{"formula": "Mg2Ag3Ga", "sg": "Cmmm", "xc": "DFT (r2SCAN)", "energy of formation [eV per atom]": -0.13}
{"formula": "NaSrTaSiO₆", "sg": "F4̄3m", "xc": "hybrid DFT (HSE06)", "energy of formation [eV per atom]": -2.82}
{"formula": "SrPdO3", "sg": "Cmcm", "xc": "r2SCAN+rVV10", "net moment [μB per atom]": 0.00}
{"formula": "Y₂HfO₅", "sg": "Cmcm", "xc": "DFT (r2SCAN)", "volume [Å³ per atom]": 15.5}
{"formula": "SiN", "sg": "Pnnm", "xc": "DFT (r2SCAN)", "volume [Å³ per atom]": 12.5}
{"formula": "EuZn₇Ni₈(CN)₃₂", "sg": "I4̄2m", "xc": "HSEsol", "density [g/cm³]": 2.16, "energy above competing phases [meV/atom]": 278}
{"formula": "MnV₂O₇", "sg": "C2/c", "xc": "r2SCAN+U", "shear modulus [GPa]": 82, "Young's modulus [GPa]": 202}
{"formula": "Mo₃C₂", "sg": "Pnma", "xc": "DFT (r2SCAN)", "volume [Å³ per atom]": 11.2}
{"formula": "corundum-type Mg₄Ta₂O₉", "xc": "hybrid DFT (HSE06)", "calculated band gap [eV]": 5.98}
{"formula": "Al₇Sb₅Te₃", "sg": "R3m", "xc": "r2SCAN+rVV10", "shear modulus [GPa]": 28, "Young's modulus [GPa]": 70}
{"formula": "Rh₂ZrSn", "sg": "I4/mmm", "case": "(111) surface", "xc": "DFT (r2SCAN)", "work function [eV]": 4.07}
{"formula": "Ta₃Au₄", "sg": "I4/mmm", "xc": "DFT (PBEsol)", "bulk modulus [GPa]": 203}
{"formula": "NdCu₂Si₂", "sg": "I4/mmm", "xc": "DFT (r2SCAN)", "volume [Å³ per atom]": 16.4}
{"formula": "Mg₃WO₆", "sg": "R3̄", "xc": "r2SCANh", "calculated band gap [eV]": 4.66}
{"formula": "Ag₃Cu₃P₂S₈", "sg": "P1", "xc": "hybrid DFT (HSE06)", "calculated band gap [eV]": 2.39, "measured": "Ag1.5Cu1.5PS4 (alloy, Pmn21): band gap = 2.37 eV (diffuse reflectance)"}
{"formula": "Ni₂RhO₄", "sg": "Imma", "xc": "DFT (r2SCAN)", "net moment [μB per atom]": 0.14}